Simulation summary

With revPBE+D3, we obtain for disodium trititanate in P2$_1$/m a heat of formation of -2.7 eV atom⁻¹. Experiment gives Na2Ti3O7 (P21/m) a formation enthalpy of -3482 kJ/mol (298 K, Kubaschewski's thermochemical tables).